| Crystal | Symmetry | Case | Theory | Remark | Highest Γ-point phonon frequency [cm^-1] | measured |
|---|---|---|---|---|---|---|
| MoSeTe | P-6m2, no. 187 | - | PBE+D3(BJ) | without LO-TO splitting | 336 | - |
| 2H-WTe2 | - | - | rev-vdW-DF2 | without LO-TO splitting | 239 | - |
| Li3Zn2Bi2 | C2/m, no. 12 | - | PET-MAD-S 1.6 (machine-learned potential) | without LO-TO splitting | 281 | - |
| Hf3ZrSe8 | Amm2, no. 38 | - | SevenNet-0 (machine-learned potential) | without LO-TO splitting | 189 | - |
| CuInF4 | C2/m, no. 12 | ε_biax = -2.4% in the (001) plane, all other strains zero | PBEsol | without LO-TO splitting | 469 | - |
| WMo2Si6 | C222, no. 21 | -1.5% uniaxial strain parallel to [010] | PBEsol | without LO-TO splitting | 424 | - |
| InBP2 | R3m | - | PBEsol | without LO-TO splitting | 719 | - |
| InAlPSb | P3m1, no. 156 | - | PBEsol | without LO-TO splitting | 404 | - |
| Ga2AlAs3 | Imm2, no. 44 | +1.6% biaxial strain parallel to (001) | PBEsol | without LO-TO splitting | 346 | - |
| Os2BSb | P21, no. 4 | - | SevenNet-l3i5 (machine-learned potential) | doubtful: it relaxed to a cell whose proportions differ from the given one's by over 8%; without LO-TO splitting | 662 | - |
| C | R-3m, no. 166 | - | GFN1-xTB (tight binding) | without LO-TO splitting | 1504 | C (diamond, Fd-3m): highest zone-centre phonon = 1331 cm⁻¹ (Raman) |
| K2PtSeS | Pmmm, no. 47 | -2.4% biaxial strain parallel to (001) | PET-OMat-S (machine-learned potential) | without LO-TO splitting | 332 | - |
| AlB2-type YB2 | - | -1% biaxial strain parallel to (0001) | r2SCAN | without LO-TO splitting | 630 | - |
| InScO3 | P63/mmc, no. 194 | - | PET-OMat-S (machine-learned potential) | without LO-TO splitting | 620 | - |
| K2MoO4 | Fd-3m | - | PBEsol | without LO-TO splitting | 885 | - |
| CaCl2 | Fm-3m, no. 225 | - | AM05 | without LO-TO splitting | 188 | - |
| TiSiC2 | R3m, no. 160 | -2% uniaxial strain parallel to [0001] | PBE | without LO-TO splitting | 761 | - |
| Mo2Se3Te | P3m1, no. 156 | -1.5% uniaxial strain parallel to [0001] | PBE+D3(BJ) | without LO-TO splitting | 343 | - |
| Al2NP | P3m1, no. 156 | - | r2SCAN | without LO-TO splitting | 665 | - |
| Li12Bi4SO11 | Amm2 | - | MACE-MPA-0 (machine-learned potential) | without LO-TO splitting | 584 | - |
| rocksalt InN | - | - | rev-vdW-DF2 | without LO-TO splitting | 267 | InN (F-43m): highest zone-centre phonon = 457 cm⁻¹ (film, Raman scattering) |
| CsCl-type TmCd | Pm-3m | - | LDA | without LO-TO splitting | 114 | - |
| delta-NbN | - | - | vdW-DF-C09 | without LO-TO splitting | 404 | - |
| ZnSiN2 | R3m, no. 160 | - | PBE+D3(BJ) | without LO-TO splitting | 1007 | - |
| AuCu2Cl3 | Cmc21, no. 36 | - | SevenNet-0 (machine-learned potential) | doubtful: it relaxed to a cell whose proportions differ from the given one's by over 8%; without LO-TO splitting | 263 | - |
| BiSbS2I2 | Pmn21 | - | LDA | without LO-TO splitting | 302 | - |
| Heusler Rh2CuSn | Fm-3m | +3.6% biaxial strain in the (001) plane, other dimensions held | r2SCAN | without LO-TO splitting | 178 | - |
| In2GaPAs2 | P-4m2, no. 115 | - | PET-MAD-S 1.6+D3(BJ) (machine-learned potential) | without LO-TO splitting | 340 | - |
| HfRuSi2 | Pmma | - | SevenNet-l3i5 (machine-learned potential) | without LO-TO splitting | 402 | - |
| D03 Fe3Al | - | at p = 5 GPa | MEAM (force field) | without LO-TO splitting | 354 | - |
| wurtzite MgTe | - | -0.75% biaxial strain parallel to (0001) | MACE-MPA-0+D3(BJ) (machine-learned potential) | without LO-TO splitting | 261 | - |
| BeS | F-43m, no. 216 | lattice fixed to that of BeSe | RPBE | without LO-TO splitting | 406 | - |